First-principles data

When zinc blende beryllium selenide is calculated with OFR2, the calculated band gap Eg is 2.80 eV. Experimentally, it has a band gap of 4.0 eV.
When RbCaF3 (space group Pm-3m) is calculated with revPBE, the calculated band gap Eg is 6.44 eV. Experimentally, it has a band gap of 10.8 eV (perovskite, impurity luminescence excitation spectrum).
When Sn3NaK3Se8 (space group P4/nbm, no. 125) (geometry: r2SCAN-rVV10) is calculated with G₀W₀@HSE06, the calculated band gap Eg is 3.14 eV. Measurements on Sn3NaK3Se8 (tetragonal) find a band gap of 2.2 eV.
We ran HSE06 on NaAsS2 (space group P2_1/c, no. 14) and found that its calculated band gap Eg is 2.02 eV. In the lab, it shows a band gap of 2.23 eV.